DFT results

Q: What does DFT-LDA give for rhombohedral Ca2N (11-20) (R-3m) (t_film = 7.1 Å) (remark: doubtful: it includes the strain energy of another functional's geometry)?
A: The surface energy γ is 0.87 J/m².

Task: estimate the HSE03 result for the (110) surface of CoSbO4 (Imma) (4.2 Å film).
Answer: calculated direct gap Eg,dir 2.708 eV

Q: What does DFT-LDA give for hexagonal Co6MgSi6 (P6/mmm) (remark: doubtful: it includes the strain energy of another functional's geometry)?
A: The ΔEf is -0.46 eV/atom.

Q: What does DFT (PBEsol) give for monoclinic NbTiGe2Si2 (C2)?
A: The ΔEf is -0.55 eV/atom.

Task: estimate the DFT (PBE) result for C incorporated on the As sublattice (next to 1 B) in rhombohedral AlBAs2 (R3m) (1 of 14 replaced) (remark: doubtful: it includes the strain energy of another functional's geometry).
Answer: energy of substitution -0.04 eV

Task: estimate the DFT-LDA result for a free-standing 2D crystal of monoclinic TiHfS2Se2 (Pm) (3-layer-thick film) (remark: doubtful).
Answer: D(E) averaged from about 0.2 eV below to about 0.2 eV above EF 0.140 states/eV per atom

Q: What does HSE06 hybrid DFT give for tetragonal AlCuTe2 (1 1 0) (I-42d) (t_film = 4.2 Å)?
A: The CBM depth below vacuum is 3.48 eV.

Q: What does DFT (PBEsol) give for a neutral Ca-on-Ni antisite in C15 Ni2Ca (Fd-3m) (calculated in a cell of 24 atoms)?
A: The D(E) averaged from about 0.4 eV below to about 0.4 eV above EF is 0.708 states/eV per atom.

Q: What does HSE06@PBE give for a (001) film of HfZrO4 (about 8 Å thick ({101} on the underlying tetragonal axes), with Se for the outermost O)?
A: The CBM depth below vacuum is 4.33 eV.

In experiments on SiSe2 (phase not stated), the band gap is 2.4 eV.
Q: What does HSE06@PBE give for orthorhombic SiSe2 (Ibam)?
A: The calculated widest band gap in the vicinity of the Fermi level is 2.342 eV and the calculated gap between the highest occupied and lowest unoccupied levels is 2.342 eV.

Task: estimate the DFT-LDA result for monoclinic NiPd3 (0 0 1) (C2/c) (t_film = 8.8 Å).
Answer: D(E) averaged from about 0.2 eV below to about 0.2 eV above EF 1.808 states/eV per atom, spin polarisation in the vicinity of the Fermi level -56.55 % and largest local spin magnetic moment μ_spin 0.916 μB

Q: What does DFT (PBE) give for a thin (10-10)-oriented layer of Ti2O (with a thickness of about 10 Å)?
A: The work function is 3.61 eV.

Q: What does DFT (PBE) give for Zn incorporated on the Al sublattice in β-AlCo (Zn doping level: 25%)?
A: The a-axis lattice constant is 2.857 Å, the average of the 8 shortest interatomic distances from the doping site is 2.474 Å and the change in average atomic volume is 0.477 %.

Task: estimate the HSE03 result for Pb incorporated on the Al sublattice (site 2 of 5) in rhombohedral Al5P2As3 (R3m) (1 of 20 replaced) (remark: doubtful).
Answer: total magnetization of the cell 0.246 μB and largest local spin magnetic moment μ_spin 0.005 μB

Task: estimate the DFT (PBEsol) result for Cu2InGaO4 (P-3m1).
Answer: VRH shear modulus G 43.55 GPa, Hill-averaged Young's modulus 119.2 GPa, elastic stiffness constant C11 194.0 GPa, elastic stiffness constant C12 89.94 GPa and elastic stiffness constant C13 116.0 GPa

Q: What does DFT (PBE) give for a neutral O vacancy (site 1 of 2) in Ag3O4 (P21/c) (28-atom cell, Ag-rich) (remark: doubtful: it includes the strain energy of another functional's geometry)?
A: The formation energy E_f is 0.44 eV.

As measured, CdSiO3 (P21/c) has a volume of 12.62 Å³/atom (293 K, diffraction).
Task: estimate the DFT (PBEsol) result for monoclinic CdSiO3 (C2/m).
Answer: volume 9.9 Å³/atom

Q: What does PET-OMat-S (machine-learned potential) give for a free-standing 2D crystal of Ga2TeS?
A: The frequency of the highest optical mode at Γ in the computed cell is 291.8 cm^-1.

Q: What does PBEsol+D3 give for a neutral Al-on-B antisite in trigonal AlBN2 (P3m1) (biaxially strained by -1% in the (0001) plane, cell of 36 atoms) (remark: doubtful)?
A: The calculated widest band gap in the vicinity of the Fermi level is 3.949 eV.

Task: estimate the DFT (PBEsol) result for Ba2SiGe3 (Imm2).
Answer: calculated energy band gap 0.00 eV

Q: What does DFT (PBEsol) give for orthorhombic KNaCl2 (Cmcm)?
A: The volume is 28.0 Å³/atom.

Task: estimate the DFT (PBEsol) result for the (010) surface of FeAsS (P21/c) (8.4 Å film) (remark: doubtful).
Answer: work function 4.80 eV

Task: estimate the DFT (PBEsol) result for orthorhombic MgGeAs2 (0 1 0) (Pna21) (t_film = 4.2 Å).
Answer: surface energy γ 0.52 J/m²

Task: estimate the PET-OMAD-S (machine-learned potential) result for orthorhombic GaZrHf (Ima2).
Answer: volume 19.4 Å³/atom